First-principles data

Q: What does PBEsol give for orthorhombic PbSnSi₄Ge₆ in C222?
A: The average distance from Pb to its 4 nearest neighbors is 2.649 Å.

Q: What does r2SCAN+D3(BJ) give for I incorporated on the Se sublattice (site 6 of 7) in triclinic ordered TaWSe₃.₅Te₀.₅ in P1 (on 1 of 14 sublattice sites)?
A: The length of lattice vector a is 3.412 Å, the b-axis length is 5.903 Å, the average distance from the dopant site to its 3 nearest neighbors is 2.785 Å and the per-atom volume change ΔV/V_0 is 1.460 %.

Q: What does PBE give for the (100) surface of AlVO4 in I-4m2 (7.4 Å film)?
A: The EA is 6.66 eV.

Q: What does PBE+D3(BJ) give for neutral Hf on the Sn site in trigonal SnHfSe₄ in P3̄m1 (24-atom supercell, elemental reference states)?
A: The formation energy E_f is -2.40 eV.

Task: estimate the r2SCAN+D3(BJ)-ATM result for S incorporated on the Se sublattice in beta-indium monoselenide in P6₃/mmc (on 1 of 16 sublattice sites).
Answer: calculated largest energy gap near the Fermi level 0.891 eV and calculated energy gap between occupied and unoccupied states 0.891 eV
Measurements on undoped InSe (P63/mmc) find a band gap of 1.27 eV (300 K, optical absorption).

Task: estimate the PBE result for a (100)-oriented alpha-cristobalite silica surface (t_film = 4.9 Å).
Answer: surface energy 0.62 J m⁻²
In the lab, SiO2 (amorphous, fused silica) shows a mean surface energy of 0.3 J/m² (approximate, solid-vapour).

Task: estimate the PBEsol result for a neutral Sn vacancy (next to 1 Ge and 3 Sn) in SnGe3 in P3m1 (36-atom cell).
Answer: mean outward NN displacement Δr around the defect -0.569 Å and largest atomic shift in the host crystal 0.622 Å

Task: estimate the PW91 result for P incorporated on the Se sublattice in a sheet of Sb₂SeTe₂ (on 1 of 7 sublattice sites) (remark: doubtful).
Answer: vacuum work function 5.01 eV

Q: What does HSE06@PBE give for the (11-20) surface of InGaP2 in P3m1 (4.0 Å film)?
A: The E_vac − E_VBM is 6.14 eV.

Task: estimate the PBEsol result for the (100) surface of SnSi4C3Ge2 in I-4m2 (3.5 Å film).
Answer: mean NN distance 1.947 Å, geometric slab thickness excluding atomic radii 7.006 Å and minimum atomic pair distance r_min 1.777 Å

Task: estimate the MACE-MPA-0 (machine-learned potential) result for monoclinic ordered Sn₀.₂₅Ge₀.₂₅Si₀.₅O₂ in C2.
Answer: average volume per atom 16.8 A^3/atom

Q: What does PBE give for monoclinic Sb₃AlGa₂P₂As₄ in Cm?
A: The enthalpy of mixing ΔH_mix from the Cm end members Sb₃Ga₃P₂As₄ and Sb₃Al₃P₂As₄ is 1.615 meV per atom.